IrNi4 in I4/mmm, tetragonal by r²SCAN → net spin moment 0.71 μB/atom
C6H12PN3 in R3m, rhombohedral by r²SCAN → net spin moment 0.00 μB/atom
MnNiNd2O6 in P2_1/c, monoclinic by r²SCAN+U (remark: 4f moments left out) → net spin moment 0.50 μB/atom
V2Lu2O7 in C2/m, monoclinic by HSE (remark: the magnetic order is undecided) → net spin moment 0.18 μB/atom; vs lab value: V2Lu2O7 (Fd-3m): net moment 0.176 μB/atom (at 5 K, by magnetisation measurements, on a polycrystal)
TlPd4As3 in Imm2, orthorhombic by r²SCAN → net spin moment 0.00 μB/atom
ZnIrTi in Pnma, orthorhombic by r²SCAN → net spin moment 0.00 μB/atom
brucite MgO2H2 by r²SCAN+rVV10 → net spin moment 0.00 μB/atom
Cs2TeS4 in C2/m, monoclinic by r²SCAN+rVV10 → net spin moment 0.00 μB/atom
Zr2CuGe4 in Amm2 by r²SCAN → net spin moment 0.00 μB/atom
Co2Te3O8 in C2/c by HSE → net spin moment 0.00 μB/atom
Co2Mn3 in P4_132, cubic by r²SCAN → net spin moment 2.12 μB/atom
Mg2SrSb2 in P-3m1, trigonal by r²SCAN → net spin moment 0.00 μB/atom
quaternary Heusler SnNiCoMn by r²SCAN → net spin moment 1.50 μB/atom; vs lab value: saturation moment per atom 1.2 μB (5 K, magnetisation isotherm to 50 kOe)
Zn6Rh5Ni in Immm, orthorhombic by r²SCAN → net spin moment 0.00 μB/atom
Ca3(BO3)As in P63/mmc by r²SCAN → net spin moment 0.00 μB/atom
zeta-Fe2N-type W2C by r²SCAN → net spin moment 0.00 μB/atom